* α′-CoFe: PBE magnetic moment per atom 2.3 μB/atom [experiment: saturation moment per atom = 2.5 μB (ordered CsCl type, 298 K, atomically ordered, approximate value)]
* Hf2SiN4 (space group Fd-3m): HSEsol calculated E_g 0.0 eV
* TaSi (space group No. 65): PBE E_form -0.2 eV per atom
* Sn3N2P2 (space group No. 11): SevenNet-0 (machine-learned potential) (remark: doubtful: it relaxed to a cell whose proportions differ from the given one's by over 8%) volume 22 Å3/atom
* Fe3CoPd4Ni4 (space group No. 25), -0.8% (001) biaxial strain: MACE-MPA-0 (machine-learned potential) strain energy 1.326 meV atom⁻¹, average in-plane stress (tensile positive) -2.097 GPa
* Hf2Ti2VN5 (space group No. 139), at 8 GPa: PBEsol DOS within ~0.2 eV of E_F 0.463 states/eV per atom
* MgTiGeO5 (space group No. 38), +2.4% (010) biaxial strain: PBEsol longest center-to-vertex distance in the Mg coordination polyhedron 2.302 Å, perpendicular strain ε_⊥ along the (010) normal -2.249 %
* Ni3Cu5 (space group No. 8), +0.75% (001) biaxial strain: EAM (force field) volume 12 Å3/atom
* TaMoN2 (space group No. 187): MACE-MPA-0 (machine-learned potential) volume 11 Å3/atom
* ordered Sn0.5Si0.5O2 (space group No. 7): LDA static ε_r 8
* InB2Sb2As (space group No. 44): PBEsol G_H 54.75 GPa, isotropic Young's modulus in the Voigt–Reuss–Hill (VRH) scheme 134.9 GPa, ν_H 0.232, empirical-model Hv 8.267 GPa, polycrystalline longitudinal sound velocity 5.085 km/s, transverse sound velocity v_t of the polycrystalline aggregate 3.004 km/s
* wurtzite mercury selenide (space group No. 186): MACE-MPA-0+D3(BJ) (machine-learned potential) volume 30 Å3/atom [experiment: HgSe (F-43m): volume = 27.98 Å³/atom (diffraction)]
* ordered Ba0.5Sr0.5VO3 (space group No. 187): LDA (remark: doubtful: it includes the strain energy of another functional's geometry) E_form -3.1 eV per atom
* CsInMoS4 (space group No. 216): PBEsol volume 53 Å3/atom
* low cristobalite (silica), +2% uniaxial strain parallel to [110]: PBE (remark: without LO-TO splitting) highest optical phonon frequency at Γ 1177 cm⁻¹ [experiment: unstrained SiO2 (P41212): highest zone-centre phonon = 1196 cm⁻¹ (powder, infrared spectroscopy)]
* Au5HCl4 (space group No. 139), at 3 GPa: PET-OMat-S+D3(BJ) (machine-learned potential) volume 21 Å3/atom